Simulation summary

Fe7Rh9 [Pm-3m] by r2SCAN -> cell volume per atom 14 A^3/atom
YLa<sub>3</sub>Se<sub>6</sub> [R-3c] by r2SCAN+rVV10 -> cell volume per atom 27 A^3/atom
SrRhAl4Si2 [P4/mmm], no spin by PBE -> cell volume per atom 19 A^3/atom
Co<sub>4</sub>NaO<sub>5</sub> [Pm] by r2SCAN+U -> cell volume per atom 10 A^3/atom
MnCr [Pm-3m] by PBE -> cell volume per atom 11 A^3/atom
Th<sub>2</sub>YSiN<sub>5</sub> [Pna2<sub>1</sub>] by r2SCAN -> cell volume per atom 14 A^3/atom
Y<sub>2</sub>TlFrTe<sub>4</sub> [P2/m] by r2SCAN+rVV10 -> cell volume per atom 38 A^3/atom
Co<sub>4</sub>EuSrP<sub>4</sub> [P4/mmm] by r2SCAN -> cell volume per atom 16 A^3/atom
WTiO<sub>4</sub> [P2<sub>1</sub>/c] by r2SCAN -> cell volume per atom 11 A^3/atom
BeOs<sub>3</sub>W<sub>2</sub> [P6<sub>3</sub>/mmc] by r2SCAN -> cell volume per atom 14 A^3/atom
YAuSn [R3m] by r2SCAN+rVV10 -> cell volume per atom 24 A^3/atom [experimental value: YAuSn (P63mc): volume 22.87 Å³/atom (diffraction)]
Ga<sub>4</sub>TlP<sub>5</sub> [I-4] by r2SCAN+rVV10 -> cell volume per atom 21 A^3/atom
Ag<sub>2</sub>Rb<sub>3</sub>F<sub>11</sub> [I4/mmm] by r2SCAN -> cell volume per atom 18 A^3/atom
CeNaCs<sub>2</sub>F<sub>6</sub> [Fm-3m] by r2SCAN+U -> cell volume per atom 20 A^3/atom
Mo<sub>3</sub>KS<sub>3</sub> [P6<sub>3</sub>/m] by r2SCAN+rVV10 -> cell volume per atom 21 A^3/atom
CsPbAs [R3m] by r2SCAN+rVV10 -> cell volume per atom 37 A^3/atom